First-principles data

Within DFT (r2SCAN), YRu3B2 (P6/mmm) is found to have an average DOS within approximately ±0.2 eV of the Fermi level of 0.625 states/eV per atom.

Within DFT (PBEsol), InHgGaF6 (P312) is found to have a strong-absorption onset (α = 10 μm⁻¹) of 1.970 eV, a reflectance (589 nm) of 23.08 %, a n(589 nm) of 2.445, a 589 nm extinction coefficient of 0.920, a n(193 nm) of 1.238 and a 193 nm extinction coefficient of 0.999.

C26H34N4 (P-1) (at 1 GPa) was studied in HSE06+D3, where its volume per atom equals 8 Å³/atom. When C26H34N4 (P-1) at ambient pressure is measured, the volume is 8.30 Å³/atom (173 K, diffraction).

Within optB86b-vdW, LaPdAuSn2 (P4/nmm) (+1.5% uniaxial strain along [110]) is found to have an average DOS within approximately ±0.2 eV of the Fermi level of 0.431 states/eV per atom.

Cr4MoN3 (P63/mmc) was studied in MACE-MPA-0 (machine-learned potential), where its ΔHf equals -0.3 eV per atom.

Within DFT (PBEsol), Al5N3As2 (C2) is found to have a transverse sound velocity vt of the polycrystalline aggregate of 4.178 km s⁻¹ and a ΘD (elastic) of 571.2 K.

Rb2SI4 (I4/mmm) was studied in AM05, where its compression modulus equals 6 GPa.

NaCuHgSiS4 (I-4) was studied in HSE12s, where its volume per atom equals 22 Å³/atom.

CaZnO2 (P21/m) (at 2 GPa) was studied in HSEsol, where its computed smallest valence-to-conduction band gap at the same k-point equals 4.004 eV.

Within rVV10, C4H8N3O4As (P1) (at 1 GPa) is found to have a volume per atom of 9 Å³/atom.

Within MACE-MPA-0 (machine-learned potential), YSb2O4Cl (P4/mmm) is found to have a Hill shear modulus of 38.77 GPa, a Hill-averaged Young's modulus of 100.4 GPa, a c11 of 182.3 GPa, a c12 of 98.91 GPa, a c13 of 36.30 GPa and a c33 of 94.92 GPa.

Within DFT (r2SCAN), Ba4Zn2PNAs2 (Pm) (-1.5% biaxial strain in the (001) plane, other dimensions held) is found to have an elastic strain energy of 4.391 meV per atom and an average in-plane normal stress (+ tensile, − compressive) of -1.558 GPa.

Within vdW-DF, Mo2Ru (P-3m1) (remark: doubtful: it includes the strain energy of another functional's geometry) is found to have a ΔHf of 0.2 eV per atom.

Ta3Ag (Pm-3n) was studied in DFT (r2SCAN), where its volume per atom equals 18 Å³/atom.

Within DFT (PBEsol), CoAgSn2 (P-3m1) is found to have a volume per atom of 19 Å³/atom.

Within optB88-vdW, Mg2N (R-3m) is found to have an average DOS within approximately ±0.2 eV of the Fermi level of 0.275 states/eV per atom and a ⟨vF⟩ of 5.643 10⁵ m/s.